{"compound": "rock-salt InN", "space_group": "Fm-3m", "system": "-1.5% biaxial strain in the (001) plane", "expt.": "InN (F-43m): highest zone-centre phonon = 457 cm⁻¹ (film, Raman scattering)", "method": "GFN1-xTB (tight binding)", "remark": "without LO-TO splitting", "highest zone-center phonon [cm⁻¹]": 285}